Computed values

When CdAlBr4 in P-3 is calculated with LDA, the E_form is -0.9 eV atom⁻¹.
When Tm2S3 in No. 62 is calculated with r²SCAN, the E_form is -2.4 eV atom⁻¹.
We ran GGA-PBE on RbKPdTe2 in Cmc21 and found that its E_form is -0.8 eV atom⁻¹.
We ran r²SCAN+rVV10 on AcKS2 in No. 166 and found that its E_form is -2.2 eV atom⁻¹.
When Zn3PtP2 in No. 115 is calculated with r²SCAN, the E_form is -0.1 eV atom⁻¹.
We ran GGA-PBEsol on Zr2AcKO6 in No. 8 and found that its E_form is -3.3 eV atom⁻¹.
When PbO2H2 in No. 15 is calculated with r²SCAN+rVV10, the E_form is -1.1 eV atom⁻¹. When PbO2H2 (phase not stated) is measured, the formation enthalpy is -515.9 kJ/mol (298 K, precipitated).
When L12 Al3Zr in No. 221 is calculated with GGA-PBEsol, the E_form is -0.5 eV atom⁻¹. Experiment gives Al3Zr (D023 tetragonal (tI16), I4/mmm) a formation enthalpy of -206.4 kJ/mol (298 K, solution calorimetry in liquid Al).
We ran HSE06 on VCsTeO6 in No. 5 and found that its E_form is -1.7 eV atom⁻¹.
When AlSr3N in No. 221 is calculated with r²SCAN, the E_form is -0.4 eV atom⁻¹.
When KCaP in Pnma is calculated with r²SCAN+rVV10, the E_form is -1.0 eV atom⁻¹.
We ran r²SCAN on VGaAl2 in I4/mmm and found that its E_form is -0.3 eV atom⁻¹.
We ran r²SCAN on Ba3CaF8 in Pm-3m and found that its E_form is -4.2 eV atom⁻¹.
When SnAlLiTe4 in No. 82 is calculated with r²SCAN+rVV10, the E_form is -0.5 eV atom⁻¹.
We ran r²SCAN on Be3Pd4 in No. 123 and found that its E_form is -0.5 eV atom⁻¹.
When AgCsO in No. 63 is calculated with GGA-PBEsol, the E_form is -0.8 eV atom⁻¹.
When ScTlSe2 in No. 166 is calculated with r²SCAN+rVV10, the E_form is -1.5 eV atom⁻¹.
When ZnHCl in No. 19 is calculated with r²SCAN+rVV10, the E_form is -0.7 eV atom⁻¹.
When Bi3NiZr3Hf2 in No. 193 is calculated with r²SCAN, the E_form is -0.4 eV atom⁻¹.
We ran r²SCAN on Hg2Pt in No. 123 and found that its E_form is -0.1 eV atom⁻¹. In experiments on Hg2Pt (P4/mmm), the formation enthalpy is -0.1534 eV/atom (quoted).
When Ga4P3HS in No. 31 is calculated with r²SCAN+D4, the E_form is -0.5 eV atom⁻¹.
When Ca2ThS3 in P-3m1 is calculated with r²SCAN, the E_form is -2.3 eV atom⁻¹.
We ran r²SCAN on ordered Cs0.5Rb0.5Br3 in No. 166 and found that its E_form is -1.1 eV atom⁻¹.
When In7Pd3 in No. 229 is calculated with r²SCAN, the E_form is -0.5 eV atom⁻¹. Measurements on it find a formation enthalpy of -430 kJ/mol, or -0.446 eV per atom (at 300 K, by direct drop calorimetry).